Computed values

At the r²SCAN level, Sc5Nb2O12 [C2/m] (on the lattice of La5Nb2O12) (remark: doubtful: a missing or small moment may come from starting with too little spin, or none) shows a density of states within about 0.4 eV of the Fermi energy of 0.116 states/eV per atom.

According to LDA, PtIrSi [F-43m] has a V/N of 14.5 Å3/atom.

According to PET-OMat-S+D3(BJ) (machine-learned potential), calcium telluride [P63/mmc] (+1% strain applied along the [1-100] axis) has a V/N of 31.7 Å3/atom. Experimentally, unstrained CaTe (Fm-3m) has a volume of 31.93 Å³/atom (diffraction).

At the TM level, AlB2-type lutetium diboride [P6/mmm] shows a V/N of 10.8 Å3/atom. Measurements on LuB2 (P6/mmm) find a volume of 11.26 Å³/atom (diffraction).

According to PBEsol+D3(BJ), Ba2Ca4SeS5 [C2/m] (remark: doubtful) has an electron effective mass m* of 0.41 m_e.

According to PET-MAD-S 1.6 (machine-learned potential), magnesium cyanamide [R-3m] (+3% strain applied along the [0001] axis) has an E_strained − E_unstrained of 9.922 meV per atom and a tension-positive uniaxial stress of 9.968 GPa.

At the PBEsol level, ordered Zn2Si0.5Ge0.5O4 [F-43m] shows a lowest optical phonon frequency at Γ (imaginary shown as negative) of 93.55 cm^-1, a mean high-frequency relative permittivity of 4.320, a mean long-wavelength refractive index of 2.078 and an optical birefringence (extraordinary minus ordinary) of 0.000.

At the r²SCAN level, MgIrGa [I4mm] (-1% biaxial strain in the (001) plane) (remark: without LO-TO splitting) shows an ω_max(Γ) of 322 cm^-1.

At the SevenNet-l3i5 (machine-learned potential) level, NiWF6 [R-3] shows a lowest optical phonon frequency at Γ (imaginary shown as negative) of 106.8 cm^-1.

According to MACE-MPA-0 (machine-learned potential), TaZr2CN [C2] has a ΔEf of -1.00 eV per atom.

According to HSE06, Sn2Ir [Fm-3m] (remark: without LO-TO splitting) has an ω_max(Γ) of 153 cm^-1.

According to r2SCAN+rVV10, PtNi2 [P-3m1] has a V/N of 12.4 Å3/atom.

According to B1WC, RhNaRb2F6 [Fm-3m] has a calculated Eg^dir of 4.117 eV.

According to HSE06, ZnZrGe2 [P4/nmm] has a V/N of 17.2 Å3/atom.

According to r2SCAN+rVV10, VMoTe4 [P-6m2] has a net spin moment of 0.17 Bohr magnetons per atom.

At the HSE06 level, NaSc2BiO6 [R3] (at 8 GPa) (remark: without LO-TO splitting) shows an ω_max(Γ) of 701 cm^-1.